{"compound": "ilmenite-type CoTiO₃", "method": "r2SCAN+U", "volume per atom [Å^3/atom]": 10.3, "measured": "volume 10.31 Å³/atom (diffraction)"}
{"compound": "Y2CoSe", "space_group": "Cmcm", "method": "DFT (r2SCAN)", "volume per atom [Å^3/atom]": 22.8}